Simulation summary

formula & space group & system & theory & result & experimental value \\
\hline
Ag1 Cu1 Zn2 & #123 & +4.5% uniaxial strain parallel to [110] & GGA-PBE & lattice constant a 3.107 Å; lattice constant c 6.129 Å; density 8.484 g/cm³; mean distance to the nearest neighbour 2.610 Å; shortest distance from Zn to its first shell of neighbours 2.564 Å; longest distance from Zn to its first shell of neighbours 3.107 Å & - \\
WMoS4 & P-3m1 & - & PBE+D3(BJ) & lattice constant a 3.151 Å; lattice constant c 24.19 Å; density 6.516 g/cm³; mean distance to the nearest neighbour 2.403 Å & - \\
O5 Ti3 & #12 & (100) plane strained biaxially by -1% & r²SCAN & lattice constant a 9.859 Å; lattice constant b 3.792 Å; lattice constant c 9.232 Å; density 4.303 g/cm³; mean distance to the nearest neighbour 1.930 Å; shortest distance from O to its first shell of neighbours 1.866 Å & O5 Ti3 (beta, monoclinic, C2/m): a = 9.753, b = 3.8, c = 9.444 Å (X-ray powder diffraction, on the paper's own axes); unstrained O5 Ti3 (C2/m): density = 4.24 g/cm³ (298 K) \\
Ge2 Sb1 Te5 Y1 & #156 & +2.4% uniaxial strain parallel to [0001] & rev-vdW-DF2 & lattice constant a 4.252 Å; lattice constant c 17.62 Å; density 5.982 g/cm³; mean distance to the nearest neighbour 2.984 Å; shortest distance from Te to its first shell of neighbours 2.935 Å; longest distance from Te to its first shell of neighbours 3.279 Å & - \\
Ga1 In3 Se4 & #156 & - & PBE+D3(BJ) & lattice constant a 3.954 Å; lattice constant c 16.55 Å; density 5.408 g/cm³; mean distance to the nearest neighbour 2.612 Å & - \\
CoNi3GeSi3 & Pm & +3% biaxial strain in the (010) plane & r²SCAN & lattice constant a 5.313 Å; lattice constant b 3.133 Å; lattice constant c 5.890 Å; density 6.638 g/cm³; mean distance to the nearest neighbour 2.285 Å; shortest distance from Ge to its first shell of neighbours 2.344 Å & - \\
Mo1 Te8 W3 & #6 & - & PBE+D3(BJ) & lattice constant a 6.278 Å; lattice constant b 3.488 Å; lattice constant c 13.49 Å; density 9.379 g/cm³; mean distance to the nearest neighbour 2.743 Å; β of the conventional cell 91.90 ° & - \\
O6 Pb1 Sr2 Ta1 & #123 & under 5 GPa & r²SCAN & lattice constant a 5.961 Å; lattice constant c 4.115 Å; density 7.487 g/cm³; mean distance to the nearest neighbour 2.178 Å; mean distance from the Pb site to its 6 nearest neighbours 2.202 Å & - \\
Mo1 Se1 Te1 & #164 & (0001) plane strained biaxially by +3% & PBE+D3(BJ) & lattice constant a 3.488 Å; lattice constant c 13.06 Å; density 7.304 g/cm³; mean distance to the nearest neighbour 2.618 Å; shortest distance from Te to its first shell of neighbours 2.724 Å; longest distance from Te to its first shell of neighbours 2.724 Å & - \\
C1 F1 K1 O3 Sr1 & #187 & - & GGA-PBE & lattice constant a 5.327 Å; lattice constant c 4.766 Å; density 2.916 g/cm³; mean distance to the nearest neighbour 1.850 Å; shortest distance from Sr to its first shell of neighbours 2.383 Å; longest distance from Sr to its first shell of neighbours 2.674 Å & a = 5.26, c = 4.696 Å (293 K, diffraction) \\
GeBi4Te7 & P-3m1 & at 2 GPa & rev-vdW-DF2 & lattice constant a 4.331 Å; lattice constant c 23.48 Å; density 7.847 g/cm³; mean distance to the nearest neighbour 3.054 Å; shortest distance from Ge to its first shell of neighbours 2.982 Å; longest distance from Ge to its first shell of neighbours 2.982 Å & GeBi4Te7 (GeSb4Te7 type, trigonal, P-3m1) at ambient pressure: a = 4.36 Å; GeBi4Te7 (hexagonal, P-3m1) at ambient pressure: density = 7.61 g/cm³ \\
RbMnV2O7 & P2/c & - & PBE+U & lattice constant a 8.477 Å; lattice constant b 5.089 Å; lattice constant c 7.001 Å; β of the conventional cell 100.7 ° & - \\
cubic CaTiO$_3$ & - & under 6 GPa & GGA-PBEsol & lattice constant a 3.811 Å; density 4.079 g/cm³; mean distance to the nearest neighbour 2.063 Å; shortest distance from Ti to its first shell of neighbours 1.905 Å; longest distance from Ti to its first shell of neighbours 1.905 Å; change in volume -2.911 % & CaTiO3 (E2_1 (perovskite type), Pm-3m) at ambient pressure: a = 3.81 Å; CaTiO3 (orthorhombic perovskite, Pnma) at ambient pressure: density = 4.03 g/cm³ (from X-ray cell) \\
novgorodovaite (CaCH$_2$O$_3$Cl) & - & (001) plane strained biaxially by -0.5% & r²SCAN & lattice constant a 9.756 Å; lattice constant b 7.297 Å; lattice constant c 6.916 Å; density 2.444 g/cm³; mean distance to the nearest neighbour 1.411 Å; shortest distance from Ca to its first shell of neighbours 2.426 Å & CaCH2O3Cl (C2/m): b = 7.38 Å (single crystal, 297 K, single-crystal X-ray diffraction, on the paper's own axes) \\
RuAl3Cu2 & P4mm & at 1.5 GPa & GGA-PBE & lattice constant a 2.790 Å; lattice constant c 10.87 Å; density 6.071 g/cm³; mean distance to the nearest neighbour 2.594 Å; mean distance from the Ru site to its 12 nearest neighbours 2.660 Å & - \\
Mg1 O4 Zn3 & #156 & - & GGA-PBEsol & lattice constant a 3.250 Å; lattice constant c 20.75 Å; density 4.977 g/cm³; mean distance to the nearest neighbour 1.973 Å; shortest distance from O to its first shell of neighbours 1.960 Å; longest distance from O to its first shell of neighbours 1.987 Å & - \\
Au1 Cu2 & #139 & -1% uniaxial strain parallel to [110] & GGA-PBEsol & lattice constant a 3.024 Å; lattice constant c 8.681 Å; density 13.55 g/cm³; mean distance to the nearest neighbour 2.524 Å; shortest distance from Cu to its first shell of neighbours 2.468 Å; longest distance from Cu to its first shell of neighbours 3.097 Å & - \\
Si5 Sn3 & #215 & - & GGA-PBEsol & lattice constant a 5.849 Å; density 4.121 g/cm³; mean distance to the nearest neighbour 2.468 Å & - \\
Ga3Al5N8 & P3m1 & P3m1 order with 38% unlike pairs & GGA-PBEsol & lattice constant a 3.138 Å; lattice constant c 20.27 Å; density 4.381 g/cm³; mean distance to the nearest neighbour 1.905 Å & - \\
As3 B5 N2 & #44 & - & GGA-PBE & lattice constant a 3.094 Å; lattice constant b 15.29 Å; lattice constant c 4.384 Å; density 4.915 g/cm³; mean distance to the nearest neighbour 1.759 Å; shortest distance from B to its first shell of neighbours 1.579 Å & - \\
Al4 Ta1 Ti1 & #74 & - & GGA-PBEsol & lattice constant a 3.931 Å; lattice constant b 3.933 Å; lattice constant c 24.36 Å; density 5.939 g/cm³; mean distance to the nearest neighbour 2.708 Å; shortest distance from Ta to its first shell of neighbours 2.726 Å & - \\
FeB-type HfSi & #62 & (100) plane strained biaxially by +2.4% & GGA-PBEsol & lattice constant a 6.709 Å; lattice constant b 3.856 Å; lattice constant c 5.335 Å; density 9.941 g/cm³; mean distance to the nearest neighbour 2.606 Å; shortest distance from Si to its first shell of neighbours 2.505 Å & HfSi (Pnma): a = 6.889, b = 3.772, c = 5.223 Å (diffraction, on the paper's own axes); unstrained HfSi (FeB type, Pnma): density = 10.27 g/cm³ \\
Ba3Mg2Hf3Sb10 & Amm2 & - & GGA-PBE & lattice constant a 6.563 Å; lattice constant b 16.60 Å; lattice constant c 9.359 Å; density 7.210 g/cm³; mean distance to the nearest neighbour 3.004 Å & - \\
O3 Tl2 V1 & #62 & - & PBE+U & lattice constant a 12.66 Å; lattice constant b 3.934 Å; lattice constant c 10.06 Å & - \\